First-principles data

Within DFT (LDA), Ge2Se [Cmcm] (at 2 GPa) (remark: without LO-TO splitting) is found to have a highest Γ-point phonon frequency of 305 cm-1. SnGe$_2$C [R3m] (at 4 GPa) was studied in DFT-r2SCAN, where its density of states within about 0.2 eV of the Fermi energy equals 0.036 states/eV per atom. Within r2SCAN+rVV10, SnS [Cmc21] is found to have a length of lattice vector a of 3.980 Å, a unit cell dimension b of 11.47 Å, a cell parameter along the c axis of 4.327 Å, a theoretical density of 5.068 g/cc, a mean nearest-neighbour distance of 2.608 Å and a shortest center-to-vertex distance in the Sn coordination polyhedron of 2.608 Å. As measured, SnS (Pnma) has a density of 5.08 g/cm³ (288 to 298 K). Within r2SCAN+rVV10, Ti$_2$WRu [Fm$\bar{3}$m] is found to have a cell volume per atom of 15.0 Å³/atom. Within DFT-r2SCAN, MgZrZn [P4/nmm] (+3.6% equibiaxial strain in (001)) is found to have a theoretical energy gap of 0.00 eV. SrRuIrSi$_2$ [I$\bar{4}$m2] was studied in AM05, where its density of states within about 0.2 eV of the Fermi energy equals 0.452 states/eV per atom. Within M06-SX, InAlB$_2$Sb$_2$P$_2$ [Pmm2] is found to have a theoretical energy gap of 0.00 eV. MoAs$_2$ [Cmc2$_1$] was studied in MS0 (remark: doubtful: it includes the strain energy of another functional's geometry), where its relative energy vs. the C2/m polymorph equals 41.45 meV/atom. SnH$_3$Cl [Cmc2$_1$] (at 4 GPa) was studied in HSE06+D3, where its theoretical minimum direct energy gap equals 5.583 eV. Within DFT-r2SCAN, Ba$_4$Pd$_4$TeSe$_3$ [Imm2] is found to have a theoretical density of 6.956 g/cc, a mean nearest-neighbour distance of 2.875 Å, a length of lattice vector a of 4.579 Å, a unit cell dimension b of 17.59 Å, a cell parameter along the c axis of 7.938 Å and an average bond length from Te to its 3 closest atoms of 2.690 Å. Within TASK, Rb$_2$ZnH$_4$ [I4/mmm] (remark: doubtful) is found to have a hole effective mass (harmonic mean over directions) of 0.551 mₑ. Within MACE-MPA-0 (machine-learned potential), YB$_2$C$_2$ [P4/mbm] is found to have a formation energy from the elements of -0.51 eV atom⁻¹. Within DFT (LDA), GdFe$_2$ [Fd$\bar{3}$m] (remark: not the ground state) is found to have a magnetic moment per atom of 3.22 μB/atom. As measured, GdFe2 (Fd-3m) has a net moment of 1.31 μB/atom (at 5 K, by SQUID magnetometry, on a polycrystal). In3P2 [P-3m1] was studied in HSE03, where its cell volume per atom equals 24.6 Å³/atom. Within r2SCAN+rVV10, NaSnIrH$_6$ [P3m1] is found to have a hole effective mass (harmonic mean over directions) of 0.642 mₑ. KRbH2I4 [I422] was studied in DFT-PBEsol, where its longitudinal wave velocity of the polycrystalline aggregate equals 2.142 km s⁻¹, its transverse elastic wave velocity in the polycrystal equals 1.182 km s⁻¹ and its Debye temperature from elastic constants equals 119.6 K.